According to PBE0, beta-Ba$_{2}$TiO$_{4}$ has a calculated least direct gap of 6.62 eV.
When BiMnO3 (C2/c) is measured, the saturation moment per atom is 0.72 μB (monoclinic distorted perovskite, ceramic, 5 K, magnetometry). At the LAK level, BiMnO$_{3}$ [C2/c] shows a net magnetic moment of 0.80 μB/atom.
Experiment gives YCu (Pm-3m) a formation enthalpy of -39 kJ/mol. At the LAK level, CsCl-type YCu shows a formation energy of -0.19 eV/atom.
In the lab, MgCu2 (Fd-3m) shows a = 7.01 Å (MgCu2 type (C15)). At the r2SCAN+D3 level, MgCu$_{2}$ Laves phase shows a lattice constant a of 6.900 Å.
As measured, Mn3B4 (Immm) has a volume of 8.24 Å³/atom (diffraction). According to LAK, Mn3B4 [Immm] has a volume of 8.5 Å³/atom.
Measurements on Cu2O(SO4) (C2/m) find a = 9.37, b = 6.319, c = 7.639 Å (on the paper's own axes). At the AM05 level, dolerophanite (Cu$_{2}$O(SO$_{4}$)) shows a lattice constant a of 9.395 Å, a lattice constant b of 6.340 Å, a lattice constant c of 7.845 Å and a cell angle β of 123.69 degrees.
According to HISS, CaNb$_{2}$O$_{6}$ [Pbcn] (geometry: r2SCAN) has a calculated least direct gap of 6.21 eV.
When YF3 (Pnma) is measured, a = 6.367, b = 6.858, c = 4.393 Å (orthorhombic beta-YF3 type, 293 K, Pnma setting, X-ray diffraction, on the paper's own axes). According to hybrid DFT (HSE06), orthorhombic YF$_{3}$ has a lattice constant a of 6.271 Å, a lattice constant b of 6.877 Å and a lattice constant c of 4.531 Å.
When KI (Fm-3m) is measured, the volume is 43.78 Å³/atom (diffraction). According to PBE+D3, KI [Fm-3m] has a volume of 43.0 Å³/atom.
According to DFT (LDA), LuPd3 [Pm-3m] has a formation energy of -0.92 eV/atom.
At the MS2 level, mullite-type BiMn$_{2}$O$_{5}$ shows an isotropic shear modulus of 75.2 GPa, an isotropic Young's modulus of 194 GPa, an isotropic Poisson's ratio of 0.291, an elastic constant C11 of 175 GPa, an elastic constant C12 of 112 GPa and an elastic constant C13 of 96.6 GPa.
Experimentally, Ag5IO6 (R-3c) has a volume of 13.63 Å³/atom (diffraction). According to hybrid DFT (HSE06), Ag$_{5}$IO$_{6}$ [R$\bar{3}$c] has a volume of 13.9 Å³/atom.